DFT results

Within GGA-PBEsol, Ga2GeIn2Te5 in R3m ((0001) in-plane biaxial strain of -0.5%) is found to have a V/N of 27 Å³ per atom.

Measurements on Cu (Fm-3m) at ambient pressure find a volume of 11.60 Å³/atom (diffraction). Cu in Fm-3m (external pressure of 3 GPa) was studied in BLYP, where its V/N equals 12 Å³ per atom.

ordered ZnS0.5Te0.5 in P-4m2 ((001) in-plane biaxial strain of -3%) was studied in GGA-PBEsol, where its V/N equals 23 Å³ per atom.

Within rev-vdW-DF2, ScGe2SbTe5 in P3m1 (+1.5% biaxial strain in the (0001) plane) is found to have a V/N of 30 Å³ per atom.

Experiment gives Si3N4 (P63/m) a volume of 10.40 Å³/atom (295 K, diffraction). beta-Si3N4 in P63/m (started as P63/m) was studied in GGA-PBE, where its V/N equals 11 Å³ per atom.

Experiment gives unstrained MoP (P-6m2) a volume of 14.35 Å³/atom (diffraction). WC-type MoP ((10-10) in-plane biaxial strain of -2%) was studied in vdW-DF-cx, where its V/N equals 14 Å³ per atom.

Within GGA-PBE, ordered W0.5Mo0.5Al5 in P312 is found to have a V/N of 15 Å³ per atom.

Within GGA-PBEsol, Ga4PAs3 in Pm (at 1.5 GPa) is found to have a V/N of 22 Å³ per atom.

BiOS2Y in P4/nmm was studied in PBE+D3(BJ)-ATM, where its V/N equals 21 Å³ per atom.

Within GGA-PBE, AlGa2P2Sb in P3m1 is found to have a V/N of 24 Å³ per atom.

Within GGA-PBE, B2 CoSi is found to have a V/N of 11 Å³ per atom.

Experiment gives HfN (Fm-3m) a volume of 11.53 Å³/atom (diffraction). rock-salt HfN in Fm-3m was studied in GGA-PBE, where its V/N equals 12 Å³ per atom.

LiPtF6 in R-3 (+0.5% uniaxial strain along [0001]) was studied in AM05, where its V/N equals 12 Å³ per atom.

Within GGA-PBEsol, ordered Hf0.25Zr0.25Ti0.5O2 in Pm ([010] axis strained uniaxially by -0.75%) is found to have a V/N of 18 Å³ per atom.

LiLaPbP2 in Pmmm was studied in SevenNet-0 (machine-learned potential), where its V/N equals 23 Å³ per atom.

Experiment gives CoF2 (P42/mnm) a volume of 11.69 Å³/atom (diffraction). CoF2 in P42/mnm was studied in SevenNet-0 (machine-learned potential), where its V/N equals 12 Å³ per atom.